First-principles data

[r2SCAN+D3(BJ)] BeBr2 (space group Ibam, no. 72): computed energy gap = 5.94 eV
[PBEsol] Al5BAs6 (space group P3m1, no. 156): formation enthalpy = -0.24 eV/atom
[rev-vdW-DF2] CdCl2-type NiCl2, under biaxial strain of +2% in the (0001) plane (remark: without LO-TO splitting): highest Γ-point phonon frequency = 257 1/cm
[PBE+U] Ni8EuGe3 (space group C2/c, no. 15): formation enthalpy = -0.31 eV/atom
[PBEsol] AuMn (space group C2/m, no. 12), under biaxial strain of -0.5% in the (100) plane: volume = 15.5 Å^3/atom
[BLYP] Zn2MgO3 (space group P3m1, no. 156), P3m1 ordered phase, 17% dissimilar pairs: computed direct band gap = 1.402 eV [experimental value: Zn2MgO3 (alloy, P63mc): band gap 3.99 eV (film, optical transmission)]
[SevenNet-0 (machine-learned potential)] Mg4TeSe3 (space group R3m), -3% biaxial strain in the (0001) plane, other dimensions held: strain energy = 17.83 meV/atom, average in-plane stress (tensile positive) = -3.525 GPa
[rev-vdW-DF2] CoAlGeN (space group P-6m2, no. 187), at p = 1.5 GPa: D(E) averaged from about 0.2 eV below to about 0.2 eV above EF = 0.502 states/eV per atom
[PBEsol] ilmenite-type MgGeO3 (space group R-3, no. 148), at p = 3 GPa: volume = 9.6 Å^3/atom [experimental value: MgGeO3 (R-3) at ambient pressure: volume 9.67 Å³/atom (diffraction)]
[GFN1-xTB (tight binding)] Ge3Si7 (space group R3m, no. 160), under biaxial strain of -0.8% in the (010) plane (remark: doubtful: the gap is so narrow that the bands may be inverted): hole eff. mass (directional harmonic avg.) = 0.206 m0
[r2SCAN] α-V2Zn3O8 (remark: doubtful): electron effective mass = 3.16 m0
[LDA] Al2GaAsSb2 (space group Cm, no. 8): volume = 26.1 Å^3/atom